Calculated properties

formula, symmetry, theory, volume [Å³/atom], expt.
Zn2InPN4, Pmn2_1, DFT-r2SCAN, 11.5, -
Cr2F5, C2/c, DFT-r2SCAN, 12.7, volume = 12.87 Å³/atom (diffraction)
ScMn4Al8, I4/mmm, DFT-r2SCAN, 15.0, volume = 14.99 Å³/atom (diffraction)
BaYAgSe3, Cmcm, HSEsol, 26.1, volume = 26.36 Å³/atom (diffraction)